First-principles data

| crystal | space group | system | observed | functional | result |
|---|---|---|---|---|---|
| C$_{4}$H$_{9}$N$_{7}$ | P2$_{1}$/m | - | - | r2SCAN+D3(BJ) | smallest first-neighbour distance of hydrogen 1.018 Å; maximum first-shell bond length around hydrogen 1.081 Å |
| TaFe$_{2}$ | Fd$\bar{3}$m | - | - | PET-OMat-S (machine-learned potential) | volume per atom 13 Å^3/atom |
| CaGaSn | P6$_{3}$/mmc | external pressure of 1 GPa | - | r²SCAN | a 4.450 Å; unit-cell edge length c 17.55 Å; ρ$_{calc}$ 5.044 g/cm3; mean NN distance 2.855 Å; smallest first-neighbour distance of calcium 2.956 Å; maximum first-shell bond length around calcium 3.259 Å |
| Ac$_{2}$SH$_{4}$ | R$\bar{3}$m | - | - | HSE | computed minimum direct energy gap 3.535 eV; Voigt–Reuss–Hill shear modulus 42.34 GPa; VRH Young's modulus 105.3 GPa; stiffness matrix element C11 147.6 GPa; stiffness matrix element C12 42.08 GPa; stiffness matrix element C13 30.04 GPa |
| Mn2B | I4/mcm | +3% biaxial strain in the (001) plane | unstrained Mn2B (I4/mcm): volume = 9.29 Å³/atom (diffraction) | r²SCAN | volume per atom 9 Å^3/atom |
| WNi8 | I4/mmm | -2.4% uniaxial strain along [100] | - | PET-OMat-S (machine-learned potential) | total energy per atom referenced to zero strain 5.752 meV per atom; applied uniaxial stress (σ > 0 for tension) -7.121 GPa |
| Mg4Pt3Hg | P4/mmm | - | - | r²SCAN | ρ$_{calc}$ 11.11 g/cm3; mean NN distance 2.760 Å; a 4.298 Å; unit-cell edge length c 7.142 Å; mean distance between the mercury site and the 12 closest atoms 2.923 Å |
| Pb2Hg3SeTe4 | Immm | - | - | HSE | computed VBM–CBM gap 0.0 eV |